Task: estimate the DFT (LDA) result for Ba$_{2}$ZrTiO$_{6}$ [No. 123] (at a pressure of 4 GPa).
Answer: volume 13 Å³/atom

Q: What does DFT-PBEsol give for MgAlLuO4 [I4mm]?
A: The volume is 11 Å³/atom.

Task: estimate the DFT-PBEsol result for Co$_{3}$Fe [No. 221].
Answer: bulk modulus 226 GPa

Task: estimate the DFT-PBEsol result for w-aluminum nitride.
Answer: volume 11 Å³/atom
Experimentally, it has a volume of 10.43 Å³/atom (diffraction).

Q: What does DFT (LDA) give for Ag$_{2}$CuSn [No. 25]?
A: The density of states within about 0.2 eV of the Fermi level is 0.258 states/eV per atom, the shear modulus (Hill average) is 35.46 GPa, the Young's modulus (Hill average) is 96.88 GPa, the Poisson's ratio (Hill average) is 0.366, the longitudinal speed of sound in a polycrystal is 4.093 km/s and the transverse speed of sound in a polycrystal is 1.881 km/s.

Q: What does rigid-ion Morse (force field) give for hexagonal gadolinium oxide [No. 164] (-3% uniaxial deformation along [11$\bar{2}$0])?
A: The volume is 15 Å³/atom.
Experimentally, unstrained Gd2O3 (Ia-3) has a volume of 15.70 Å³/atom (diffraction).

Q: What does PET-OMAD-S (machine-learned potential) give for TaVS5 [Pm]?
A: The volume is 21 Å³/atom.

Task: estimate the MS2 result for Fe2NiSi [F-43m] (at 15 GPa).
Answer: net moment 1.2 μB/atom
Experimentally, Fe2NiSi (inverse Heusler, Hg2CuTi type, F-43m) at ambient pressure has a saturation moment per atom of 1.025 μB (SQUID magnetometry).

Task: estimate the DFT (LDA) result for Zr2SeTe3 [P3m1] (-0.5% biaxial strain in the (0001) plane).
Answer: volume 28 Å³/atom

Q: What does AM05 give for NiO (nickel oxide) [No. 166]?
A: The theoretical band gap is 0.5 eV.
Experiment gives it a band gap of 4.0 eV (powder, O K-edge x-ray emission and absorption).

Q: What does WC give for AgS4Br [I41/a]?
A: The theoretical band gap is 0.0 eV.

Q: What does DFT (LDA) give for ZrTi$_{2}$Nb$_{2}$N$_{5}$ [No. 160] (remark: doubtful)?
A: The density of states within about 0.2 eV of the Fermi level is 0.393 states/eV per atom.

Q: What does RPBE give for B1 sodium bromide?
A: The volume is 30 Å³/atom.
Experiment gives it a volume of 26.65 Å³/atom (305 K, diffraction).

Q: What does HSE06@PBE give for GeSi$_{2}$N$_{4}$ [No. 6] (biaxially strained by +3% in the (001) plane, cell otherwise fixed)?
A: The theoretical band gap is 4.3 eV.

Task: estimate the PBE+D3(BJ) result for MoSTe [No. 164] ((0001) plane strained biaxially by -1.5%).
Answer: lattice constant a 3.269 Å, lattice constant c 13.01 Å, density 7.048 g/cm³, mean distance to the nearest neighbour 2.506 Å, shortest distance from S to its first shell of neighbours 2.407 Å and longest distance from S to its first shell of neighbours 2.407 Å

Q: What does HSE06@PBE give for Mo$_{2}$Se$_{3}$Te [No. 156] ((0001) plane strained biaxially by -1.5%)?
A: The theoretical smallest direct gap is 1.700 eV.
In experiments on Mo2Se3Te (alloy, P63/mmc), the optical gap is 1.42 eV (1 layer, photoluminescence peak).

Task: estimate the MACE-MPA-0 (machine-learned potential) result for SnSi2Ge3 [I-4m2].
Answer: lowest optical phonon at the zone centre (negative if imaginary) 68.20 cm⁻¹

Task: estimate the DFT-PBEsol result for VGe$_{2}$Sb [No. 160] (biaxially strained by +3.6% in the (0001) plane, cell otherwise fixed).
Answer: density of states within about 0.2 eV of the Fermi level 0.849 states/eV per atom, mean Fermi velocity 2.387 10⁵ m/s, energy relative to the unstrained cell 21.40 meV/atom and mean in-plane stress, positive in tension 4.489 GPa

Task: estimate the DFT-PBE result for InBAsSb [R3m].
Answer: lattice constant a 4.026 Å, lattice constant c 20.35 Å, density 5.620 g/cm³ and mean distance to the nearest neighbour 2.296 Å

Task: estimate the r²SCAN+SOC result for cubic potassium hexachlorotellurate.
Answer: mean electron mass 0.60 m_e

Task: estimate the DFT-PBEsol result for SiO2 [C2/c] (-4.5% uniaxial strain along [010]).
Answer: mean transverse strain -1.217 %

Task: estimate the DFT-r2SCAN result for L12 VPt$_{3}$ ((111) plane strained biaxially by -1%).
Answer: density of states within about 0.2 eV of the Fermi level 0.920 states/eV per atom, spin polarisation near the Fermi level 59.46 % and largest spin moment on one atom 1.699 μB
When unstrained VPt3 (phase not stated) is measured, the ordered moment is 1 μB (for V, 1.7 K, atomically ordered).

Q: What does GW (G0W0@PBE) give for InGa3Te4 [P3m1]?
A: The theoretical band gap is 1.0 eV.

Q: What does DFT-PBE give for CoAuIn$_{2}$ [No. 65] ((100) plane strained biaxially by +1%) (remark: doubtful)?
A: The net moment is 0.3 μB/atom.